Computed values

InI2Br (#1) by HSE06 hybrid DFT → calculated direct band gap 2.74 eV
EuPt2Al2 (I4/mmm) by GGA-PBEsol → Hubbard-I f-to-conduction-band excitation energy 0.3 eV
AgYMgTe3 (#160) by HSE06 hybrid DFT → calculated direct band gap 2.50 eV
LiLaTiO4 (#40) by r2SCAN meta-GGA → magnetic moment per atom 0.00 μ_B/atom
V3Pt (#225) by GGA-PBE → volume per atom 13.9 A^3/atom [expt.: V3Pt (Pm-3n): volume = 13.95 Å³/atom (diffraction)]
TaCo2Ni7 (#129), compare: mixture by GGA-PBEsol → volume V from the PBE functional revised for solids (PBEsol) 11.03 A^3/atom, PBEsol formation enthalpy ΔHf at 0 K -0.132 eV per atom, highest PBEsol on-site magnetic moment 1.84 μB
TiWN2 (#194) by r2SCAN meta-GGA → ΔHf -0.97 eV per atom
La5Ge3 (#12), non-spin-polarized by r2SCAN+rVV10 → volume per atom 29.8 A^3/atom
AsClF4 (#63) by HSE06 hybrid DFT → calculated direct band gap 5.40 eV
KY2SbSe2 (#164) by r2SCAN meta-GGA → volume per atom 29.6 A^3/atom
HBr2 (P21/c) by r2SCAN+rVV10 → theoretical density 3.57 g/cm3, formation energy with respect to competing phases 7 meV atom⁻¹, crystal binding energy relative to isolated atoms 1.94 eV per atom
La2BiH3 (#164) by r2SCANh → volume per atom 19.0 A^3/atom